{"compound": "In₂CTe", "space_group": "R3m, no. 160", "method": "GGA-PBEsol", "lattice constant a [Å]": 3.947, "lattice constant c [Å]": 21.68, "density [g/cm³]": 6.287, "mean distance to the nearest neighbour [Å]": 2.362, "shortest distance from In to its first shell of neighbours [Å]": 2.173, "longest distance from In to its first shell of neighbours [Å]": 2.304}
{"compound": "TaNb2Ru9", "space_group": "Cmmm", "system": "+1.6% biaxial strain in the (100) plane", "method": "r²SCAN", "lattice constant a [Å]": 5.418, "lattice constant b [Å]": 16.70, "lattice constant c [Å]": 3.939, "density [g/cm³]": 11.89, "mean distance to the nearest neighbour [Å]": 2.707, "shortest distance from Nb to its first shell of neighbours [Å]": 2.709}
{"compound": "Mg2VAlO5", "space_group": "Cc", "method": "PBE+U", "lattice constant a [Å]": 14.51, "lattice constant b [Å]": 5.496, "lattice constant c [Å]": 5.233, "β of the conventional cell [°]": 110.4}
{"compound": "SnReS₂Se₂", "space_group": "P3m1, no. 156", "system": "-2% (0001) biaxial strain", "method": "r²SCAN+D3(BJ)", "lattice constant a [Å]": 3.419, "lattice constant c [Å]": 24.72, "density [g/cm³]": 6.995, "mean distance to the nearest neighbour [Å]": 2.531, "shortest distance from S to its first shell of neighbours [Å]": 2.405, "longest distance from S to its first shell of neighbours [Å]": 2.550}
{"compound": "InAlPBi", "space_group": "R3m, no. 160", "system": "-3% (0001) biaxial strain", "method": "GGA-PBEsol", "lattice constant a [Å]": 4.193, "lattice constant c [Å]": 21.47, "density [g/cm³]": 5.818, "mean distance to the nearest neighbour [Å]": 2.482, "shortest distance from P to its first shell of neighbours [Å]": 2.357, "longest distance from P to its first shell of neighbours [Å]": 2.561}
{"compound": "Sn2Ge3Si3", "space_group": "Cm", "method": "GGA-PBEsol", "lattice constant a [Å]": 13.53, "lattice constant b [Å]": 4.100, "lattice constant c [Å]": 7.125, "density [g/cm³]": 4.603, "mean distance to the nearest neighbour [Å]": 2.439, "β of the conventional cell [°]": 100.0}
{"compound": "ordered Ta₁.₅Nb₀.₅O₅", "space_group": "Amm2, no. 38", "system": "-1.6% (001) biaxial strain", "method": "GGA-PBEsol", "lattice constant a [Å]": 7.026, "lattice constant b [Å]": 7.035, "lattice constant c [Å]": 9.589, "density [g/cm³]": 5.576, "mean distance to the nearest neighbour [Å]": 1.866, "shortest distance from Ta to its first shell of neighbours [Å]": 1.862}
{"compound": "Sr2NiMoO6", "space_group": "Fm-3m", "method": "GGA-PBEsol", "lattice constant a [Å]": 7.814, "density [g/cm³]": 5.930, "mean distance to the nearest neighbour [Å]": 2.089, "shortest distance from Sr to its first shell of neighbours [Å]": 2.763, "longest distance from Sr to its first shell of neighbours [Å]": 2.763}
{"compound": "Bi2RuScO6", "space_group": "R3", "method": "GGA-PBEsol", "lattice constant a [Å]": 5.686, "lattice constant c [Å]": 13.64, "density [g/cm³]": 8.606, "mean distance to the nearest neighbour [Å]": 2.102}
{"compound": "Os", "space_group": "P63/mmc", "system": "at 2 GPa", "method": "GGA-PBE", "lattice constant a [Å]": 2.749, "lattice constant c [Å]": 4.340, "density [g/cm³]": 22.24, "mean distance to the nearest neighbour [Å]": 2.689, "shortest distance from Os to its first shell of neighbours [Å]": 2.689, "longest distance from Os to its first shell of neighbours [Å]": 2.749, "experimental value": "Os (P63/mmc) at ambient pressure: a = 2.734, c = 4.32 Å (299 K); Os (hcp, P63/mmc) at ambient pressure: density 22.48 g/cm³ (293 K)"}
{"compound": "enargite Cu₃AsS₄", "system": "+0.8% (001) biaxial strain", "method": "r²SCAN", "lattice constant a [Å]": 7.430, "lattice constant b [Å]": 6.455, "lattice constant c [Å]": 6.099, "density [g/cm³]": 4.471, "mean distance to the nearest neighbour [Å]": 2.260, "shortest distance from S to its first shell of neighbours [Å]": 2.240, "experimental value": "Cu3AsS4 (Pmn21): a = 7.426, b = 6.452, c = 6.163 Å (diffraction, on the paper's own axes); unstrained Cu3AsS4 (enargite, Pmn21): density 4.45 g/cm³ (natural mineral)"}
{"compound": "ordered Ga₀.₂Al₀.₈As", "space_group": "R3m, no. 160", "system": "+2.4% uniaxial deformation along [0001]", "method": "GGA-PBEsol", "lattice constant a [Å]": 3.997, "lattice constant c [Å]": 50.33, "density [g/cm³]": 3.951, "mean distance to the nearest neighbour [Å]": 2.464, "shortest distance from As to its first shell of neighbours [Å]": 2.462, "longest distance from As to its first shell of neighbours [Å]": 2.495}
{"compound": "Pb₂CuB₂O₆", "space_group": "R3̄m, no. 166", "system": "at a pressure of 12 GPa", "method": "GGA-PBE", "lattice constant a [Å]": 5.171, "lattice constant c [Å]": 15.46, "density [g/cm³]": 8.287, "mean distance to the nearest neighbour [Å]": 1.668, "mean distance from the Pb site to its 16 nearest neighbours [Å]": 2.864, "experimental value": "Pb2CuB2O6 (P21/c) at ambient pressure: density 7.172 g/cm³ (X-ray density)"}
{"compound": "ordered In₀.₇₅Ga₀.₂₅Se₀.₅S₀.₅", "space_group": "P3m1, no. 156", "system": "+3% (0001) biaxial strain", "method": "PBE+D3(BJ)", "lattice constant a [Å]": 3.990, "lattice constant c [Å]": 15.94, "density [g/cm³]": 4.806, "mean distance to the nearest neighbour [Å]": 2.578, "shortest distance from Ga to its first shell of neighbours [Å]": 2.476, "longest distance from Ga to its first shell of neighbours [Å]": 2.625}
{"compound": "In₂GaAl₃As₆", "space_group": "Cm, no. 8", "method": "GGA-PBE", "lattice constant a [Å]": 18.11, "lattice constant b [Å]": 4.158, "lattice constant c [Å]": 8.324, "density [g/cm³]": 4.517, "mean distance to the nearest neighbour [Å]": 2.511, "β of the conventional cell [°]": 103.3}
{"compound": "ordered Ga₀.₅Al₀.₅N", "space_group": "P4/mmm, no. 123", "system": "+0.8% (001) biaxial strain", "method": "GGA-PBEsol", "lattice constant a [Å]": 2.951, "lattice constant c [Å]": 4.114, "density [g/cm³]": 5.782, "mean distance to the nearest neighbour [Å]": 2.057, "shortest distance from N to its first shell of neighbours [Å]": 2.057, "longest distance from N to its first shell of neighbours [Å]": 2.086}
{"compound": "SrAg2Sn2", "space_group": "I4/mmm", "method": "LDA", "lattice constant a [Å]": 4.604, "lattice constant c [Å]": 11.26, "density [g/cm³]": 7.525, "mean distance to the nearest neighbour [Å]": 2.876, "experimental value": "a = 4.67, c = 11.73 Å (diffraction)"}
{"compound": "Ga₄AlNP₄", "space_group": "R3m, no. 160", "method": "r²SCAN", "lattice constant a [Å]": 3.714, "lattice constant c [Å]": 45.75, "density [g/cm³]": 4.045, "mean distance to the nearest neighbour [Å]": 2.229}
{"compound": "PtNi₃Ti₂Si₂", "space_group": "Pm, no. 6", "system": "+2.4% uniaxial deformation along [001]", "method": "GGA-PBE", "lattice constant a [Å]": 4.695, "lattice constant b [Å]": 4.040, "lattice constant c [Å]": 5.638, "density [g/cm³]": 8.179, "mean distance to the nearest neighbour [Å]": 2.445, "shortest distance from Pt to its first shell of neighbours [Å]": 2.440}
{"compound": "alpha-GeSe", "space_group": "Pnma", "system": "+2% biaxial strain in the (100) plane", "method": "rVV10", "lattice constant a [Å]": 11.19, "lattice constant b [Å]": 4.030, "lattice constant c [Å]": 4.575, "density [g/cm³]": 4.881, "mean distance to the nearest neighbour [Å]": 2.609, "shortest distance from Ge to its first shell of neighbours [Å]": 2.609, "experimental value": "GeSe (Pnma): a = 10.818, b = 3.833, c = 4.388 Å (powder XRD, on the paper's own axes); unstrained GeSe (orthorhombic, Pnma): density 5.6 g/cm³ (298 K)"}
{"compound": "Ge8Si7C", "space_group": "Cm", "system": "-0.8% uniaxial strain along [001]", "method": "LDA", "lattice constant a [Å]": 12.60, "lattice constant b [Å]": 3.817, "lattice constant c [Å]": 13.10, "density [g/cm³]": 4.229, "mean distance to the nearest neighbour [Å]": 2.263, "shortest distance from Ge to its first shell of neighbours [Å]": 2.035}
{"compound": "ordered GaSb₀.₅As₀.₅", "space_group": "P4̄m2, no. 115", "method": "LDA", "lattice constant a [Å]": 4.133, "lattice constant c [Å]": 17.46, "density [g/cm³]": 5.615, "mean distance to the nearest neighbour [Å]": 2.518}
{"compound": "ordered In₀.₆Ga₀.₄P₀.₈As₀.₂", "space_group": "R3m, no. 160", "system": "-1.5% uniaxial deformation along [0001]", "method": "GGA-PBE", "lattice constant a [Å]": 4.135, "lattice constant c [Å]": 49.77, "density [g/cm³]": 4.614, "mean distance to the nearest neighbour [Å]": 2.463, "shortest distance from As to its first shell of neighbours [Å]": 2.512, "longest distance from As to its first shell of neighbours [Å]": 2.648}
{"compound": "TiPb₂S₆", "space_group": "P3̄m1, no. 164", "method": "PBE+D3(BJ)", "lattice constant a [Å]": 3.682, "lattice constant c [Å]": 16.83, "density [g/cm³]": 5.502, "mean distance to the nearest neighbour [Å]": 2.600, "shortest distance from Pb to its first shell of neighbours [Å]": 2.657, "longest distance from Pb to its first shell of neighbours [Å]": 2.661}
{"compound": "Ta2N2PCl", "space_group": "Pc", "system": "-2% biaxial strain in the (010) plane", "method": "GGA-PBE", "lattice constant a [Å]": 5.891, "lattice constant b [Å]": 5.397, "lattice constant c [Å]": 5.452, "density [g/cm³]": 8.942, "mean distance to the nearest neighbour [Å]": 2.216, "shortest distance from P to its first shell of neighbours [Å]": 2.513}
{"compound": "CaCdPb", "space_group": "P6̄2m, no. 189", "system": "+1% uniaxial deformation along [11̄00]", "method": "GGA-PBEsol", "lattice constant a [Å]": 7.722, "lattice constant c [Å]": 4.719, "density [g/cm³]": 7.401, "mean distance to the nearest neighbour [Å]": 3.065, "shortest distance from Ca to its first shell of neighbours [Å]": 3.282, "longest distance from Ca to its first shell of neighbours [Å]": 3.989}
{"compound": "NiMoP₂", "space_group": "P6₃/mmc, no. 194", "system": "-1.2% uniaxial deformation along [0001]", "method": "GGA-PBE", "lattice constant a [Å]": 3.363, "lattice constant c [Å]": 11.04, "density [g/cm³]": 6.657, "mean distance to the nearest neighbour [Å]": 2.343, "shortest distance from P to its first shell of neighbours [Å]": 2.302, "longest distance from P to its first shell of neighbours [Å]": 2.467}
{"compound": "ordered Ga₀.₅Al₁.₅O₃", "space_group": "R3, no. 146", "system": "+1.2% (0001) biaxial strain", "method": "GGA-PBE", "lattice constant a [Å]": 4.931, "lattice constant c [Å]": 13.16, "density [g/cm³]": 4.434, "mean distance to the nearest neighbour [Å]": 1.901, "shortest distance from Ga to its first shell of neighbours [Å]": 1.942, "longest distance from Ga to its first shell of neighbours [Å]": 2.132}
{"compound": "LiMo₃S₆", "space_group": "P3̄m1, no. 164", "method": "PBE+D3(BJ)", "lattice constant a [Å]": 3.202, "lattice constant c [Å]": 17.88, "density [g/cm³]": 5.097, "mean distance to the nearest neighbour [Å]": 2.425}
{"compound": "spinel CoNi₂S₄", "system": "at a pressure of 8 GPa", "method": "GGA-PBEsol", "lattice constant a [Å]": 9.089, "density [g/cm³]": 5.388, "mean distance to the nearest neighbour [Å]": 2.107, "shortest distance from Co to its first shell of neighbours [Å]": 2.063, "longest distance from Co to its first shell of neighbours [Å]": 2.063, "change in volume [%]": -4.819, "experimental value": "CoNi2S4 (Fd-3m) at ambient pressure: a = 9.424 Å (X-ray and neutron powder diffraction)"}
{"compound": "Lu₂Si₂O₇", "space_group": "C2/m, no. 12", "system": "+1.2% uniaxial deformation along [100]", "method": "GGA-PBEsol", "lattice constant a [Å]": 6.826, "lattice constant b [Å]": 8.804, "lattice constant c [Å]": 4.717, "density [g/cm³]": 6.203, "mean distance to the nearest neighbour [Å]": 1.740, "shortest distance from O to its first shell of neighbours [Å]": 1.634, "experimental value": "Lu2Si2O7 (C2/m): a = 6.762, b = 8.835, c = 4.711 Å (293 K, X-ray diffraction, on the paper's own axes); unstrained Lu2Si2O7 (thortveitite type, monoclinic, C2/m): density 6.23 g/cm³"}
{"compound": "MgSn2ZnO4", "space_group": "P4mm", "method": "rev-vdW-DF2", "lattice constant a [Å]": 3.875, "lattice constant c [Å]": 9.389, "density [g/cm³]": 4.606, "mean distance to the nearest neighbour [Å]": 2.064}